DFT results

In the lab, RhSi (P21/c) shows a volume of 13.04 Å³/atom (diffraction). With HSE12s, we obtain for RhSi (space group P2_1/c, No. 14) a volume of 13 Å³/atom.

With MACE-MPA-0 (machine-learned potential), we obtain for ZrPdGe (space group P-62m) a volume of 17 Å³/atom.

With PET-OMat-S (machine-learned potential), we obtain for Sc2S3 (space group C2/m) (-2.25% uniaxial strain along [010]) a volume of 21 Å³/atom.

Calculations on Cu2C4N2H4IBr (space group P1, No. 1) with r2SCAN+D3(BJ) yield a volume of 14 Å³/atom.

With LDA, we obtain for Ca2STe (space group R3m, No. 160) a volume of 35 Å³/atom.

With PBEsol, we obtain for Zr2Ir2BiSb (space group P-4m2, No. 115) a volume of 21 Å³/atom.

Calculations on Pb2Nb2O7 (space group C2/m, No. 12) with r2SCAN yield a volume of 15 Å³/atom.

With r2SCAN, we obtain for ScNiAl (space group P-62m, No. 189) a volume of 16 Å³/atom.